Computed values

cubic SrZrO3
functional: PBEsol
average electronic part of the relative permittivity: 4.638
isotropically averaged refractive index n(λ → ∞): 2.154
ne − no: 0.000

α-PbO2-type GeO2
functional: PBEsol
average electronic part of the relative permittivity: 4.538
isotropically averaged refractive index n(λ → ∞): 2.130
experiment: GeO2 (P42/mnm): electronic permittivity 4.4 (along c); GeO2 (amorphous): refractive index 1.6 (glass)

ordered Cd0.25Mg0.5Zn0.25Te [Pm]
functional: PBEsol
average electronic part of the relative permittivity: 6.959
isotropically averaged refractive index n(λ → ∞): 2.638

zinc-blende ScN [F-43m]
functional: PBE
average electronic part of the relative permittivity: 6.647
isotropically averaged refractive index n(λ → ∞): 2.578
ne − no: 0.000
experiment: ScN (Fm-3m): electronic permittivity 8.3 (film, spectroscopic ellipsometry), refractive index 2.46

rhombohedral LaGaO3 [R-3c]
functional: PBE
average electronic part of the relative permittivity: 4.976

ordered MgSn0.5Ge0.5O3 [R3]
functional: PBE
average electronic part of the relative permittivity: 3.966
isotropically averaged refractive index n(λ → ∞): 1.991
ne − no: 0.033

YScTa2O8 [P1]
functional: PBEsol
average electronic part of the relative permittivity: 5.118
isotropically averaged refractive index n(λ → ∞): 2.262

ordered Sn0.5Si0.25Ge0.25O2 [Imm2]
functional: PBEsol
average electronic part of the relative permittivity: 4.304
isotropically averaged refractive index n(λ → ∞): 2.075

Al5In3P6As2 [C2]
functional: PBE
average electronic part of the relative permittivity: 9.557

ordered AlAs0.25P0.75 [P-43m]
functional: PBEsol
remark: doubtful
average electronic part of the relative permittivity: 8.605
isotropically averaged refractive index n(λ → ∞): 2.933

Li8SO3 [Pm-3m]
functional: PBE
average electronic part of the relative permittivity: 3.306
isotropically averaged refractive index n(λ → ∞): 1.818
ne − no: 0.000

antifluorite Li2S
functional: PBE
average electronic part of the relative permittivity: 3.888

Cu4 O1 Se1 [P-43m]
functional: PBEsol
remark: doubtful
average electronic part of the relative permittivity: 8.859
isotropically averaged refractive index n(λ → ∞): 2.976

Br6 Mg1 Sn2 [P-31m]
functional: LDA
remark: doubtful
average electronic part of the relative permittivity: 5.787
isotropically averaged refractive index n(λ → ∞): 2.405

CeHf3O8 [Pm-3m]
functional: PBE
average electronic part of the relative permittivity: 5.957
isotropically averaged refractive index n(λ → ∞): 2.441
ne − no: 0.000

MgZnO2 [P4/mmm]
functional: PBEsol
average electronic part of the relative permittivity: 4.273
isotropically averaged refractive index n(λ → ∞): 2.067